Computed values

formula; space group; theory; remark; result; observed
Cl7Mn2Re; C2, #5; r²SCAN+rVV10; -; calculated min. direct gap 0.60 eV; -
IOTl3; Pnma, #62; hybrid DFT (HSE06); -; calculated min. direct gap 1.05 eV; -
B6O11P2; C2, #5; DFT (PBE); -; calculated min. direct gap 3.19 eV; -
CuNi2TeO6; P1; DFT (r2SCAN); -; calculated min. direct gap 0.88 eV; -
BrClMn; Pmn21, #31; hybrid DFT (HSE06); -; "calculated min. direct gap 4.35 eV; mass density 3.79 g/cm^3"; -
Be5MnP4; I-4, #82; r²SCAN+rVV10; -; calculated min. direct gap 0.78 eV; -
CsFrSe2; P-62m, #189; hybrid DFT (HSE06); -; calculated min. direct gap 1.98 eV; -
MoO3; P-1, #2; DFT (r2SCAN); -; calculated min. direct gap 2.28 eV; MoO3 (orthorhombic alpha-MoO3, Pnma): smallest direct gap 3.2 eV (nanostructure, diffuse reflectance spectroscopy)
CdI4Li2; R3m, #160; hybrid DFT (HSE06); -; calculated min. direct gap 2.55 eV; -
ClH2I3P2; P1, #1; r²SCAN+D4; -; calculated min. direct gap 2.58 eV; -
HfO6Se2; C2/m, #12; hybrid DFT (HSE06); -; calculated min. direct gap 5.31 eV; -
InSe3Th; P-3m1, #164; hybrid DFT (HSE06); -; calculated min. direct gap 1.23 eV; -
glaserite-type MoO4Tl2; P-3m1, #164; DFT (r2SCAN); -; calculated min. direct gap 3.60 eV; -
IN3OZr3; Cmcm, #63; DFT (r2SCAN); -; calculated min. direct gap 2.21 eV; -
Cl6Cs3Gd; P21/c, #14; DFT (PBE); -; calculated min. direct gap 2.99 eV; -
antifluorite Cl6K2Pt; -; hybrid DFT (HSE06); -; calculated min. direct gap 3.06 eV; -
CrCs2I4; P21/m, #11; DFT (PBE); -; calculated min. direct gap 0.25 eV; -
K2O2Pd; Immm, #71; DFT (r2SCAN); -; calculated min. direct gap 1.97 eV; -
Br5In4Na; Cmcm, #63; r²SCAN+rVV10; -; calculated min. direct gap 1.36 eV; -
CoSbTe; P213, #198; DFT (r2SCAN); -; calculated min. direct gap 0.57 eV; -
Cs2WO4; Pnma; HSEsol; -; "calculated min. direct gap 6.35 eV; calculated Eg (with SOC) 6.35 eV; mass density 5.31 g/cm^3; energy above the lowest-energy combination of other phases -120 meV per atom"; -
P2S4Se2Sn; P1, #1; hybrid DFT (HSE06); -; calculated min. direct gap 1.72 eV; -
SrAlGeH; P3m1; r²SCANh; -; "calculated min. direct gap 1.98 eV; mass density 4.04 g/cm^3; energy above the lowest-energy combination of other phases -61 meV per atom"; -
IOTm; P4/nmm, #129; hybrid DFT (HSE06); 4f levels left out; calculated min. direct gap 4.61 eV; -
AgNaTe; F-43m, #216; hybrid DFT (HSE06); -; calculated min. direct gap 1.44 eV; -
B2BaKLuO6; R3m, #160; hybrid DFT (HSE06); -; calculated min. direct gap 5.93 eV; -
Be2F6Mn; I4/mmm, #139; r²SCAN+U; -; calculated min. direct gap 5.62 eV; -
As2O3; Fdd2; hybrid DFT (HSE06); -; calculated min. direct gap 5.25 eV; As2O3 (monoclinic, P21/c): band gap 4.0 eV
F2Gd3O4Rb; P21/m, #11; hybrid DFT (HSE06); -; "calculated min. direct gap 4.93 eV; mass density 6.73 g/cm^3"; -
Ba2N2Zn; I4/mmm, #139; hybrid DFT (HSE06); -; calculated min. direct gap 1.34 eV; -
CaP2Zn2; P-3m1, #164; HSEsol; -; "calculated min. direct gap 1.88 eV; mass density 4.14 g/cm^3; energy above the lowest-energy combination of other phases -109 meV per atom"; -
AuRb2Sn; I-42m, #121; hybrid DFT (HSE06); -; calculated min. direct gap 0.94 eV; -